First-principles data

| Compound | Space group | Method | Remark | Result | observed |
|---|---|---|---|---|---|
| CsBaCO3F | P-6m2 | DFT (PBEsol) | - | second-order elastic constant C44 11.97 GPa; Poisson's ratio from the Hill-averaged bulk and shear moduli 0.317; v_L (polycrystal) 3.884 km/s; S-wave velocity of the polycrystalline material 2.010 km/s; elastic Debye temperature θ_D 249.7 K | - |
| MgCo3Al2 | P4/mmm, no. 123 | DFT (PBEsol) | without LO-TO splitting | highest optical phonon frequency at Γ 391 cm-1 | - |
| VNiSi | Imma, no. 74 | rev-vdW-DF2 | - | formation energy per atom -0.51 eV/atom | - |
| GaBNAs | P-6m2 | rev-vdW-DF2 | - | Hill-averaged shear modulus G_H 41.06 GPa; polycrystalline Young's modulus (Hill) 102.8 GPa; second-order elastic constant C11 370.7 GPa; second-order elastic constant C12 127.7 GPa; second-order elastic constant C13 2.51 GPa; second-order elastic constant C33 24.95 GPa | - |
| PdBi2 | Pa-3, no. 205 | DFT-LDA | - | V/N 25.0 Å3/atom | PdBi2 (I4/mmm): volume 24.46 Å³/atom (diffraction) |
| OsGe | P2_13, no. 198 | r2SCAN meta-GGA | - | mass density 14.80 g/cc; average nearest-neighbor distance ⟨d_NN⟩ 2.435 Å; a-axis lattice constant 4.904 Å; average Os-site bond length (13 nearest neighbors) 2.809 Å | - |
| ordered Cs0.5K0.5Se0.5S0.5 | P3m1, no. 156 | r2SCAN meta-GGA | doubtful: two programs disagree under PBEsol | harmonic average of the effective mass of holes over crystal directions 2.895 m₀ | - |
| HfPtZn | Cmcm | r2SCAN+D3(BJ)+SOC | - | formation energy per atom -0.90 eV/atom | - |
| Ba2NF | R-3m, no. 166 | r2SCAN meta-GGA | without LO-TO splitting | highest optical phonon frequency at Γ 391 cm-1 | - |
| V2ZnN | R-3m, no. 166 | DFT (PBEsol) | - | N(E) within ~0.2 eV of E_F 0.595 states/eV per atom; ⟨v_F⟩ 3.151 10⁵ m/s; Hill-averaged shear modulus G_H 112.4 GPa; polycrystalline Young's modulus (Hill) 280.0 GPa; second-order elastic constant C11 371.4 GPa; second-order elastic constant C12 69.08 GPa | - |
| LiFeZrSnO6 | R3, no. 146 | r2SCAN meta-GGA | not the ground state | electron effective mass m* 3.52 m₀ | - |
| Ta2BP | P6_3/mmc, no. 194 | AM05 | - | V/N 13.7 Å3/atom | - |
| ordered W0.5Mo0.5Te1.25Se0.75 | Pm, no. 6 | rev-vdW-DF2 | - | V/N 24.5 Å3/atom | - |
| SrCr2C2 | I4/mmm, no. 139 | vdW-DF-cx | - | V/N 13.8 Å3/atom | - |
| K2LiF3 | C2/c | PET-MAD-S 1.6 (machine-learned potential) | - | elastic Debye temperature θ_D 363.9 K | - |
| TaMo3Se7Te | P3m1, no. 156 | optB86b-vdW | doubtful: it includes the strain energy of another functional's geometry | formation energy per atom -0.65 eV/atom | - |